{"formula": "LaSi2TaO8", "sg": "I-4, No. 82", "xc": "LDA", "computed smallest direct gap [eV]": 3.144}
{"formula": "SiO2", "sg": "P21/c", "case": "-2.4% biaxial strain in the (001) plane, other dimensions held", "xc": "HISS", "computed smallest direct gap [eV]": 8.716, "observed": "unstrained SiO2 (P42/mnm): optical gap = 8.75 eV (single crystal, 290 K, optical absorption threshold)"}
{"formula": "BiMoN3", "sg": "Cmcm", "xc": "TASK", "computed smallest direct gap [eV]": 1.573}
{"formula": "In2Al2PAs3", "sg": "P3m1, No. 156", "xc": "rSCAN", "computed smallest direct gap [eV]": 1.224}
{"formula": "wurtzite-derived Zn2PN3", "case": "-1% biaxial strain in the (010) plane", "xc": "HSE06", "computed smallest direct gap [eV]": 5.033}
{"formula": "Ga5P2As2Sb", "sg": "R3m, No. 160", "case": "at 1.5 GPa", "xc": "HSE06", "computed smallest direct gap [eV]": 0.594}
{"formula": "SnTiS2Se2", "sg": "C2, No. 5", "xc": "HSE06", "computed smallest direct gap [eV]": 2.422}
{"formula": "Li2TaNbO6", "sg": "Imm2, No. 44", "xc": "PBEsol", "computed smallest direct gap [eV]": 2.589}
{"formula": "Sc3Ga2N5", "sg": "C2/m", "case": "on the lattice of Sc3In2N5", "xc": "GW (G0W0 from r2SCAN)", "computed smallest direct gap [eV]": 2.588}
{"formula": "InGaAl2P4", "sg": "Cm", "case": "-3% biaxial strain in the (001) plane", "xc": "PBE0", "computed smallest direct gap [eV]": 3.059}
{"formula": "InN", "sg": "F-43m, No. 216", "case": "-4.5% biaxial strain in the (110) plane", "xc": "HSE12s", "computed smallest direct gap [eV]": 0.677, "strain energy E_s [meV per atom]": 56.74, "average in-plane normal stress (+ tensile, − compressive) [GPa]": -12.70, "observed": "unstrained InN (zincblende, F-43m): band gap = 0.61 eV (direct)"}
{"formula": "CdHg4Se5", "sg": "Imm2, No. 44", "xc": "r2SCAN0", "computed smallest direct gap [eV]": 0.832}
{"formula": "Al2Se5", "sg": "I4/m, No. 87", "case": "+1% biaxial strain in the (001) plane", "xc": "WC", "computed smallest direct gap [eV]": 1.735}
{"formula": "Bi4As2Se3", "sg": "P-3m1, No. 164", "case": "-3% uniaxial strain along [1-100], other dimensions held", "xc": "B3LYP", "computed smallest direct gap [eV]": 1.104}
{"formula": "Ca3Lu4O9", "sg": "R32", "xc": "r2SCAN+D3(BJ)-ATM", "computed smallest direct gap [eV]": 3.942}
{"formula": "RbAgTl2BrCl3", "sg": "Pm, No. 6", "xc": "HSE06", "computed smallest direct gap [eV]": 3.642}